When a lead dopant on a titanium site in hexagonal Ti2AlN (P63/mmc, #194) (substituted fraction x = 1/16) is calculated with r2SCAN meta-GGA, the unit cell dimension a is 2.988 Å, the cell parameter along the c axis is 13.99 Å, the average of the 3 shortest interatomic distances from the doping site is 2.691 Å and the relative variation of the volume per atom is 3.427 %.
When cubic cesium hexabromouranate(IV) (Cs2UBr6) (Fm-3m, #225) is calculated with DFT (PBEsol), the unit cell dimension a is 11.01 Å, the calculated density is 4.901 g/cm³, the avg. NN distance rNN is 3.003 Å and the mean interatomic distance between cesium and its 12 nearest neighbouring atoms is 3.891 Å. As measured, it has a = 11.07 Å (X-ray powder diffraction).
We ran r2SCAN meta-GGA on an arsenic dopant on a germanium site (site 2 of 2) in orthorhombic ordered V3Sn0.25Ge0.75 (Pmmm, #47) (substituted fraction x = 1/6) and found that its unit cell dimension a is 4.769 Å, its b lattice parameter is 4.803 Å, its cell parameter along the c axis is 9.559 Å, its average of the 12 shortest interatomic distances from the doping site is 2.653 Å and its relative variation of the volume per atom is -0.216 %.
When a platinum dopant on a palladium site (next to 3 La and 6 Zn) in monoclinic La3Pd4Zn4 (C2/m, #12) (substituted fraction x = 1/12) is calculated with r2SCAN meta-GGA, the unit cell dimension a is 8.542 Å, the b lattice parameter is 14.42 Å, the cell parameter along the c axis is 4.197 Å, the average of the 9 shortest interatomic distances from the doping site is 2.803 Å and the relative variation of the volume per atom is 0.009 %.
We ran r2SCAN meta-GGA on CsInBr3 (R-3) and found that its unit cell dimension a is 8.216 Å and its cell parameter along the c axis is 19.64 Å.
When tetragonal Ta3Mo2Fe (P4/mmm, #123) is calculated with DFT (PBEsol), the unit cell dimension a is 3.155 Å, the cell parameter along the c axis is 9.379 Å, the calculated density is 14.06 g/cm³, the avg. NN distance rNN is 2.712 Å and the separation of the closest pair of atoms is 2.682 Å.
We ran r2SCAN meta-GGA on tetragonal Sc4SiSe3 (I4/mmm, #139) and found that its unit cell dimension a is 5.449 Å, its cell parameter along the c axis is 11.01 Å, its calculated density is 4.519 g/cm³, its avg. NN distance rNN is 2.684 Å and its separation of the closest pair of atoms is 2.614 Å.
When a titanium dopant on an indium site in tetragonal indium(III) phosphate (InPO4) (I41/amd, #141) (substituted fraction x = 1/8) is calculated with r2SCAN meta-GGA, the unit cell dimension a is 6.674 Å, the cell parameter along the c axis is 5.874 Å, the average of the 8 shortest interatomic distances from the doping site is 2.193 Å and the relative variation of the volume per atom is -0.945 %.
When rhombohedral Ca2SCl2 (R-3m, #166) is calculated with r2SCAN+D3(BJ), the unit cell dimension a is 4.043 Å and the cell parameter along the c axis is 27.09 Å.
When monoclinic niobium disulphide (NbS2) (Cm, #8) is calculated with r2SCAN+D3(BJ), the unit cell dimension a is 5.772 Å, the b lattice parameter is 3.332 Å, the cell parameter along the c axis is 6.364 Å, the calculated density is 4.470 g/cm³, the avg. NN distance rNN is 2.472 Å and the mean interatomic distance between niobium and its 6 nearest neighbouring atoms is 2.472 Å. Experiment gives NbS2 (phase not stated) a density of 4.4 g/cm³.
We ran r2SCAN meta-GGA on FeAsO4 (Pmn21) (remark: not the ground state) and found that its unit cell dimension a is 5.812 Å, its b lattice parameter is 4.897 Å, its cell parameter along the c axis is 4.698 Å, its calculated density is 4.837 g/cm³, its avg. NN distance rNN is 1.737 Å and its separation of the closest pair of atoms is 1.670 Å. As measured, FeAsO4 (monoclinic, P21/c) has a density of 4.32 g/cm³ (single crystal, specific gravity).
When orthorhombic ordered Ga0.2Al0.8N (Imm2, #44) is calculated with HSE06 hybrid DFT, the unit cell dimension a is 5.375 Å, the b lattice parameter is 15.53 Å, the cell parameter along the c axis is 3.105 Å, the calculated density is 3.889 g/cm³, the avg. NN distance rNN is 1.891 Å and the mean interatomic distance between gallium and its 4 nearest neighbouring atoms is 1.944 Å.
We ran DFT (PBEsol) on monoclinic ordered Mg0.8Zn0.2S0.8Se0.2 (Cm, #8) and found that its unit cell dimension a is 6.917 Å, its b lattice parameter is 3.998 Å, its cell parameter along the c axis is 16.45 Å, its calculated density is 2.726 g/cm³, its avg. NN distance rNN is 2.420 Å and its mean interatomic distance between selenium and its 4 nearest neighbouring atoms is 2.483 Å.
When cubic Sr4Ag (Pm-3m, #221) is calculated with r2SCAN meta-GGA, the unit cell dimension a is 6.287 Å.
We ran r2SCAN meta-GGA on a tungsten dopant on a copper site in delafossite copper indium oxide (substituted fraction x = 1/7) and found that its unit cell dimension a is 3.300 Å, its cell parameter along the c axis is 17.52 Å, its average of the 2 shortest interatomic distances from the doping site is 1.895 Å and its relative variation of the volume per atom is 0.694 %.
When a lead dopant on an indium site (site 2 of 3) in triclinic In5GaSb6 (P1, #1) (substituted fraction x = 1/15) is calculated with DFT (PBEsol), the unit cell dimension a is 6.476 Å, the b lattice parameter is 7.909 Å, the cell parameter along the c axis is 9.175 Å, the average of the 4 shortest interatomic distances from the doping site is 2.940 Å and the relative variation of the volume per atom is 1.105 %.